Computed values

Formula; Symmetry; System; Method; Total magnetic moment per atom [μB per atom]; expt.
MnRu3Sn8; P422; -; PBEsol; 0.3; -
TiRe3S6Te2; P3m1, No. 156; -; BEEF-vdW; 0.0; -
L21 HfCo2Ga; -; -2% uniaxial strain along [111]; PBEsol; 0.2; unstrained HfCo2Ga (L2_1, Fm-3m): saturation moment per atom 0.135 μB
HfVF6 (hafnium vanadium fluoride); Fm-3m, No. 225; -; PBEsol+SOC; 0.4; -
YCoSi (yttrium cobalt silicide); P4/nmm, No. 129; -; r2SCAN+rVV10; 0.1; -
BaFeO3; Pm-3m; -2.25% biaxial strain in the (001) plane; HSE06; 0.8; unstrained BaFeO3 (cubic perovskite, Pm-3m): saturation moment per atom 0.7 μB (powder, in a saturating field, magnetisation)
VPbO2 (vanadium lead oxide); R-3m, No. 166; +3% uniaxial strain along [1-100], other dimensions held; HSE06; 0.5; -
Ti2V4CN5; P3m1, No. 156; on the lattice of Ti2W4CN5; HSE06; 0.2; -